DFT results

Crystal; Space group; Case; Theory; Remark; Result; lab value
palmierite-type Ba3V2O8; -; ε_[1-100] = +1%, uniaxial; rMGGAC; doubtful: the differences between the cells may be largely numerical noise or rounding; "optical absorption threshold at 10 per micron 4.709 eV; R(589 nm) 12.11 %; refractive index at 589 nm 2.067; refractive index at 193 nm 1.988; 193 nm extinction coefficient 0.955"; -
NaZrPO5; C2/c, #15; under biaxial strain of +2.4% in the (001) plane; HSE06; -; "optical absorption threshold at 10 per micron 6.375 eV; R(589 nm) 7.075 %; refractive index at 589 nm 1.725; 589 nm extinction coefficient 0.000; refractive index at 193 nm 2.433; 193 nm extinction coefficient 0.200"; -
Fr3RbBrCl3; Amm2, #38; -; mBEEF; -; "optical absorption threshold at 10 per micron 5.990 eV; R(589 nm) 5.290 %; refractive index at 589 nm 1.597; 589 nm extinction coefficient 0.000; refractive index at 193 nm 1.930; 193 nm extinction coefficient 0.227"; -
Bi2Te3; I41md; -; r2SCAN; doubtful: it relaxed to a cell whose proportions differ from the given one's by over 8%; "optical absorption threshold at 10 per micron 1.222 eV; R(589 nm) 41.80 %; refractive index at 589 nm 3.688; 589 nm extinction coefficient 1.836; refractive index at 193 nm 1.081; 193 nm extinction coefficient 1.652"; Bi2Te3 (R-3m): refractive index 9.2 (single crystal, at 11000 nm, 118 K, infrared)
wurtzite GaAs; -; -; HSE06; -; "optical absorption threshold at 10 per micron 2.799 eV; R(589 nm) 30.04 %; refractive index at 589 nm 3.418; 589 nm extinction coefficient 0.155; refractive index at 193 nm 1.939; 193 nm extinction coefficient 2.917"; GaAs (zincblende, F-43m): refractive index 3.6 (single crystal, n0)
Cd3HgS4; Amm2, #38; under biaxial strain of +1.5% in the (010) plane; r2SCAN; -; "optical absorption threshold at 10 per micron 2.527 eV; R(589 nm) 19.99 %; refractive index at 589 nm 2.576; 589 nm extinction coefficient 0.300; refractive index at 193 nm 2.142; 193 nm extinction coefficient 1.179"; -
MgB2GeO6; R-3, #148; external pressure of 4 GPa; HSE06; -; "optical absorption threshold at 10 per micron 8.117 eV; R(589 nm) 6.722 %; refractive index at 589 nm 1.700; 589 nm extinction coefficient 0.000; refractive index at 193 nm 1.875; 193 nm extinction coefficient 0.000"; -
Sn3PbO8; Pm; +2% biaxial strain in the (001) plane, other dimensions held; PBEsol; -; "optical absorption threshold at 10 per micron 2.174 eV; R(589 nm) 20.27 %; refractive index at 589 nm 2.551; 589 nm extinction coefficient 0.435; refractive index at 193 nm 2.186; 193 nm extinction coefficient 0.539"; -
InGaB2As4; Cm, #8; external pressure of 5 GPa; HSE06; -; "optical absorption threshold at 10 per micron 2.811 eV; R(589 nm) 31.74 %; refractive index at 589 nm 3.574; 589 nm extinction coefficient 0.150; refractive index at 193 nm 2.210; 193 nm extinction coefficient 3.086"; -
BeHgCdS3; Imm2, #44; -; PBEsol; -; "optical absorption threshold at 10 per micron 2.294 eV; R(589 nm) 26.45 %; refractive index at 589 nm 3.085; 589 nm extinction coefficient 0.300; refractive index at 193 nm 2.391; 193 nm extinction coefficient 1.924"; -
CaIrO3-type MgSiO3; -; -; HSE06; -; "optical absorption threshold at 10 per micron 8.447 eV; R(589 nm) 6.846 %; refractive index at 589 nm 1.709; 589 nm extinction coefficient 0.000; refractive index at 193 nm 1.845; 193 nm extinction coefficient 0.000"; MgSiO3 (clinoenstatite): refractive index 1.66 (at 589 nm, single listed index)
K2NaYCl6; R-3, #148; under biaxial strain of +3% in the (0001) plane, other dimensions fixed; r2SCAN; -; "optical absorption threshold at 10 per micron 5.960 eV; R(589 nm) 6.179 %; refractive index at 589 nm 1.662; 589 nm extinction coefficient 0.000; refractive index at 193 nm 2.085; 193 nm extinction coefficient 0.953"; -
Ca5Bi2O2; P4/mmm; +3.6% biaxial strain in the (001) plane, other dimensions held; RS-DDH; -; "optical absorption threshold at 10 per micron 1.988 eV; R(589 nm) 30.70 %; refractive index at 589 nm 3.365; 589 nm extinction coefficient 0.610; refractive index at 193 nm 1.156; 193 nm extinction coefficient 1.764"; -
H2Ca2O3; P-3m1, #164; ε_[11-20] = -0.8%, uniaxial; ωB97X; -; "optical absorption threshold at 10 per micron 11.20 eV; R(589 nm) 4.076 %; refractive index at 589 nm 1.506; 589 nm extinction coefficient 0.000; refractive index at 193 nm 1.570; 193 nm extinction coefficient 0.000"; -
Pb4GeS5; I4, #79; under biaxial strain of -1.6% in the (001) plane; HSE06; -; "optical absorption threshold at 10 per micron 1.820 eV; R(589 nm) 42.38 %; refractive index at 589 nm 4.576; 589 nm extinction coefficient 0.822; refractive index at 193 nm 1.061; 193 nm extinction coefficient 1.946"; -
AgYS2O8; C2/m, #12; -; HSE06; -; "optical absorption threshold at 10 per micron 7.755 eV; R(589 nm) 5.326 %; refractive index at 589 nm 1.600; 589 nm extinction coefficient 0.000; refractive index at 193 nm 1.785; 193 nm extinction coefficient 0.016"; -